Computed values

At the r2SCAN+U level, CoSbO4 (space group P2/c) shows an energy of formation of -1.42 eV per atom.
At the r2SCAN+U+rVV10 level, NiW2O7 (space group Pnma) shows an energy of formation of -2.00 eV per atom.
At the r2SCAN+U level, Mg2HgNi3O6 (space group R-3m) shows an energy of formation of -1.70 eV per atom.
At the r2SCAN level, ScIn3O6 (space group P2/c) shows an energy of formation of -2.34 eV per atom.
At the r2SCAN level, intermetallic LaFe$_{4}$Al$_{8}$ (space group P1) shows an energy of formation of -0.31 eV per atom.
According to r2SCAN, tantalum silver silicide (Ta$_{3}$AgSi) (space group Pc) has an energy of formation of -0.27 eV per atom.
According to r2SCAN, iron beryllium boride (Fe$_{4}$Be$_{23}$B$_{4}$) (space group R$\bar{3}$m) has an energy of formation of -0.08 eV per atom.
According to r2SCAN, Ge2TcO6 (space group Pbcn) has an energy of formation of -1.73 eV per atom.
According to r2SCAN+U, titanium niobium oxide (TiNb$_{2}$O$_{4}$) (space group P1) has an energy of formation of -2.68 eV per atom.
According to r2SCANh, strontium niobium oxide (Sr$_{5}$Nb$_{4}$O$_{15}$) (space group P$\bar{3}$c1) has an energy of formation of -3.22 eV per atom.
At the r2SCAN level, strontium scandium oxide (Sr$_{2}$Sc$_{2}$O$_{5}$) (space group Imma) shows an energy of formation of -3.41 eV per atom.
At the r2SCAN level, gallium vanadium oxide (Ga$_{3}$VO$_{7}$) (space group R3m) shows an energy of formation of -2.20 eV per atom.
According to r2SCAN+rVV10, AgSbTeSe (space group P3m1) has an energy of formation of -0.12 eV per atom.
According to r2SCAN, magnesium tantalum oxide (MgTaO$_{3}$) (space group Pbcn) has an energy of formation of -2.95 eV per atom.
At the r2SCAN level, platinum hafnium iridium oxide (PtHfIrO$_{6}$) (space group P312) shows an energy of formation of -1.60 eV per atom.
According to r2SCAN+rVV10, PdIn$_{2}$SiSe$_{6}$ (space group I4$_{1}$/amd) has an energy of formation of -0.43 eV per atom.
According to r2SCAN+rVV10, indium tantalum fluoride (InTaF$_{8}$) (space group P2$_{1}$/c) has an energy of formation of -3.21 eV per atom.
According to r2SCAN+U, titanium ruthenium oxide (Ti$_{2}$RuO$_{5}$) (space group P2$_{1}$/c) has an energy of formation of -2.62 eV per atom.
According to r2SCAN, Ca$_{2}$PtGeP$_{4}$ (space group P1) has an energy of formation of -0.90 eV per atom.
According to r2SCAN+rVV10, In3SbS4 (space group P1) (no spin) has an energy of formation of -0.50 eV per atom.
At the r2SCAN level, intermetallic CaNdCo$_{2}$ (space group R3m) shows an energy of formation of 0.01 eV per atom.
At the r2SCAN level, hafnium zirconium carbide (HfZr$_{4}$C$_{4}$) (space group C2) (non-spin-polarized) shows an energy of formation of -0.97 eV per atom.
According to r2SCAN, Cr3Si-type Nb$_{3}$Al (non-spin-polarized) has an energy of formation of -0.22 eV per atom. In experiments on Nb3Al (Pm-3n), the formation enthalpy is -77 kJ/mol (powder, 298 K, Knudsen effusion vapour pressure).
According to r2SCAN+U, LiCo(PO$_{4}$)(OH) (space group P$\bar{1}$) has an energy of formation of -1.96 eV per atom.